DFT results

LiSe8 [P-1]
functional: GGA-PBEsol
calculated energy gap: 0.0 eV

orthorhombic LaInO3 [Pnma]
functional: r²SCAN
ρ: 7.119 g/cm³
nearest-neighbor distance averaged over all atoms: 2.209 angstrom
unit-cell edge length a: 5.950 angstrom
lattice parameter b: 8.251 angstrom
lattice constant c: 5.735 angstrom
average nearest-neighbor distance at the 6-coordinate La site: 2.521 angstrom
experimental value: a = 5.94, b = 8.216, c = 5.723 Å (295 K, diffraction, on the paper's own axes)